In3Sn (I4/mmm), (100) surface, 7.0 Å film | hybrid DFT (HSE06) (remark: doubtful) | density of states within about 0.2 eV of the Fermi level 0.522 states/eV per atom
monoclinic Sr2Pt2In (100) (C2/c), 19.9 Å film | r²SCAN+D3(BJ)-ATM | work function 2.8 eV
tetragonal Ca2Ir2In (P4/mbm) | DFT (r2SCAN) | volume 22 Å³/atom
orthorhombic Au3InBiSb (Amm2) | DFT (r2SCAN) | mean distance from Sb to its 6 nearest neighbours 2.927 Å
trigonal TlMnAsI6 (P312) | DFT (r2SCAN) | lattice constant a 7.446 Å | lattice constant c 7.633 Å
monoclinic Ti5MoC6 (010) (C2/m), 9.1 Å film | DFT (PBEsol) | density of states within about 0.2 eV of the Fermi level 0.429 states/eV per atom
diyttrium carbide electride (10-11) (R-3m), 9.1 Å film | MS-B86bl | work function 2.7 eV [expt.: Y2C (R-3m): work function 2.9 eV (polycrystal, photoelectron spectroscopy)]
Li2ZrCoCu2Al3 (Amm2) | DFT (r2SCAN) | formation energy -0.2 eV/atom